First-principles data

compound  space group  case  method  result  experiment
thortveitite (O₇Sc₂Si₂)  C2/m  -  Boltzmann equation in r²SCAN  share of the lattice thermal conductivity that is tunnelling between modes at 300 K by the Boltzmann equation in r2SCAN 4.00 %; ratio of the best direction's lattice thermal conductivity to the worst's at 300 K by the Boltzmann equation in r2SCAN 1.10; lattice thermal conductivity in its worst direction at 300 K by the Boltzmann equation in r2SCAN 8.97 W/(m K); mean width of the phonons, as a share of their frequency, in r2SCAN at 300 K 1.7 %; mean lattice thermal conductivity in r2SCAN at 300 K 9.54 W/(m K)  thermal conductivity = 9.3 W/(m K) (polycrystal, 295 K, steady-state thermoreflectance)
Nb3P2  P4/m  -  r²SCAN+rVV10  spin polarisation of the current, negative for the minority spin 0.00 %; root-mean-square Fermi velocity 3.22 10⁵ m/s; lowest plasma frequency of any direction 2.52 eV; resistivity times mean free path 22.1 10⁻¹⁶ Ω m²; resistivity times mean free path, along the best axis 21.6 10⁻¹⁶ Ω m²; resistivity times mean free path, along the worst axis 23.3 10⁻¹⁶ Ω m²  -
MgNi₂Sn₂  Pmmn  (010) surface, spin-paired calculation  r2SCAN meta-GGA  work function 4.3 eV  -
Lu2WO6  P2/c  -  r2SCAN meta-GGA  volume 12 Å³/atom  volume = 11.96 Å³/atom (300 K, diffraction)
GaN  -  -  a calculation of effective masses (r²SCAN on HSE06's structure, without spin-orbit coupling)  holes' distance to the next band at their edge 0.00 eV  -
GaIn₃Sb₄  I4̄2m  -  an independent-particle absorption spectrum (r²SCAN, shifted to HSE06's gap)  calculated height of the onset of absorption above the band gap 0.09 eV; birefringence at 589 nm 0.015; refractive index at 589 nm 4.90  -
AlCo₂Ru  Fm3̄m  -  r2SCAN meta-GGA  net moment 1.2 μB/atom  -
MnO₆Ti₂Zn  R3  -  r2SCAN meta-GGA  net moment 0.0 μB/atom  -
S₄SeZn₅  I4̄m2  -  r2SCAN meta-GGA  bulk modulus 76 GPa  -
Cd5Te4S  R3m  -  r²SCAN+rVV10  lattice thermal conductivity in its best direction at 300 K by the Boltzmann equation in r2SCAN 3.27 W/(m K)  -
CsO₂Sc  Fd3̄m  -  r2SCAN meta-GGA  shear modulus 16 GPa; Young's modulus 45 GPa  -
perovskite O₃RhSc  -  -  r2SCAN meta-GGA  net moment 0.0 μB/atom  -
Ba2S3  I41md  -  r²SCAN+rVV10  density 4.33 g/cm³; energy above competing phases 40 meV/atom; cohesive energy 4.68 eV/atom  density = 4.13 g/cm³ (single crystal, X-ray density, X-ray diffraction)
C40 Si₂Ta  P6₄22  (112̄0) surface  r²SCAN+rVV10  work function 4.4 eV  Si2Ta (P6222): work function = 4.71 eV (298 K)
B-O₅Ta₂  C2/c  -  r²SCAN with independent particles and HSE06's gap, at long wavelengths  long-wave birefringence by independent particles 0.132; long-wave refractive index by independent particles 2.18  O5Ta2 (phase not stated): refractive index = 2.24 (single crystal, at 514.5 nm)
As₆Ca₅Ga₂  Pbam  -  r²SCAN+rVV10  volume 24 Å³/atom  volume = 23.90 Å³/atom (diffraction)